Q: What does DFT (r2SCAN) give for ordered AgCdIn0.5Ga0.5 in Pm ((001) biaxial strain, ε = +2.4%)?
A: The distance from cadmium to the furthest atom in its first coordination sphere is 3.492 Å and the lattice strain Δd/d0 of the (001) planes is -1.905 %.

Q: What does DFT (PBEsol) give for ordered W0.5Mo0.5O3 in P4/mmm (under 5 GPa pressure)?
A: The D(E) averaged from about 0.2 eV below to about 0.2 eV above EF is 0.173 states/eV per atom.

Task: estimate the rSCAN result for HfPdNiAl in F-43m.
Answer: formation enthalpy -0.7 eV/atom

Task: estimate the r2SCAN+D3(BJ) result for Ta2SnTe3S3 in Cm.
Answer: formation enthalpy -0.7 eV/atom

Task: estimate the DFT (r2SCAN) result for Co3AlS4 in I-42m.
Answer: mean atomic volume 18 Å3/atom

Q: What does DFT (PBEsol) give for Ti4CrPt3 in P4/mmm (cell parameters taken from Ti4CrNi3)?
A: The average nearest-neighbor distance is 2.561 Å and the average nearest-neighbor distance at the 8-coordinate Pt site is 2.609 Å.

Task: estimate the N12 result for Fe6GaGe in P-6m2.
Answer: mean atomic volume 11 Å3/atom

Q: What does DFT-LDA give for LaPtSbO6 in P-31c (remark: doubtful: it includes the strain energy of another functional's geometry)?
A: The relative energy vs. P312 ordering is -0.162 meV per atom.

Task: estimate the DFT (r2SCAN) result for Ba2CaB6O12 in R-3.
Answer: calculated band-gap energy 5.7 eV
Measurements on it find an optical gap of 6.97 eV (single crystal, UV transmission cutoff).

Task: estimate the DFT-LDA result for Nb3MoRu2 in P4/mmm (biaxially strained by +2% in the (001) plane, cell otherwise fixed).
Answer: calculated band-gap energy 0.0 eV

Task: estimate the HSE06+D3(BJ) result for La2SiBr2 in P-3m1.
Answer: effective mass of electrons 0.28 mₑ

Q: What does SevenNet-0 (machine-learned potential) give for Co3GeO4 in I-42m?
A: The mean atomic volume is 12 Å3/atom.